First-principles data

1. LaSi₂NbO₈ (I4̄m2, No. 119): PBE cell length a 6.946 Å, unit cell dimension c 6.031 Å, mass density 4.748 g/cm^3, mean nearest-neighbour (NN) spacing 1.756 Å, d_min(La–first shell) 2.345 Å, longest La–neighbour distance in the first coordination sphere 2.469 Å
2. HgZnS₂ (Cm, No. 8): PBE cell length a 14.94 Å, lattice parameter b 4.011 Å, unit cell dimension c 9.696 Å, mass density 5.878 g/cm^3, mean nearest-neighbour (NN) spacing 2.434 Å, interaxial angle β in the conventional cell 105.6 °
3. LaBiAl₂O₆ (R32, No. 155): PBE cell length a 5.413 Å, unit cell dimension c 13.14 Å, mass density 7.438 g/cm^3, mean nearest-neighbour (NN) spacing 2.028 Å, d_min(Al–first shell) 1.922 Å, longest Al–neighbour distance in the first coordination sphere 1.933 Å
4. CO₂ (P6₂22, No. 180), at p = 9 GPa: r²SCAN cell length a 4.192 Å, unit cell dimension c 4.594 Å, mass density 3.136 g/cm^3, mean nearest-neighbour (NN) spacing 1.372 Å, minimum C–neighbor distance d_min 1.372 Å; vs experiment: CO2 (dry ice, Pa-3) at ambient pressure: density = 1560 kg/m³
5. Ni₂InSb₃O₈ (Ama2, No. 40): PBE+U cell length a 6.471 Å, lattice parameter b 11.80 Å, unit cell dimension c 11.60 Å
6. ErGa₃ (Pm3̄m, No. 221), at p = 5 GPa: PBEsol cell length a 4.079 Å, mass density 9.210 g/cm^3, mean nearest-neighbour (NN) spacing 2.884 Å, d_min(Ga–first shell) 2.884 Å, longest Ga–neighbour distance in the first coordination sphere 2.884 Å, relative change in volume ΔV/V0 -5.985 %; vs experiment: ErGa3 (Pm-3m) at ambient pressure: a = 4.211 Å (diffraction)
7. Pt₂NiCu₉ (P4/mmm, No. 123): PBEsol cell length a 3.648 Å, unit cell dimension c 10.81 Å, mass density 11.78 g/cm^3, mean nearest-neighbour (NN) spacing 2.535 Å
8. SnGeSeTe (Pm), at 0.5 GPa: rev-vdW-DF2 cell length a 4.557 Å, lattice parameter b 4.159 Å, unit cell dimension c 11.55 Å, mass density 6.039 g/cm^3, mean nearest-neighbour (NN) spacing 2.730 Å, d_min(Ge–first shell) 2.542 Å
9. Pb₆S₃SeTe₂ (C2/m, No. 12), under uniaxial strain of -0.8% in the [100] direction: PBE cell length a 14.49 Å, lattice parameter b 4.416 Å, unit cell dimension c 12.46 Å, mass density 7.688 g/cm^3, mean nearest-neighbour (NN) spacing 3.049 Å, d_min(Te–first shell) 3.218 Å
10. Cd2SSe (P3m1), -1.5% uniaxial strain along [0001]: PBE cell length a 4.311 Å, unit cell dimension c 6.902 Å, mass density 5.021 g/cm^3, mean nearest-neighbour (NN) spacing 2.594 Å, d_min(Se–first shell) 2.654 Å, longest Se–neighbour distance in the first coordination sphere 2.679 Å
11. CoPdZnIn (F-43m), at 4 GPa: PBEsol cell length a 6.106 Å, mass density 10.08 g/cm^3, mean nearest-neighbour (NN) spacing 2.644 Å, ⟨dNN⟩ (Zn site, 8-fold coordination) 2.644 Å
12. ScPb₂NbO₆ (P4/mmm, No. 123): PBEsol cell length a 4.040 Å, unit cell dimension c 8.130 Å, mass density 8.111 g/cm^3, mean nearest-neighbour (NN) spacing 2.136 Å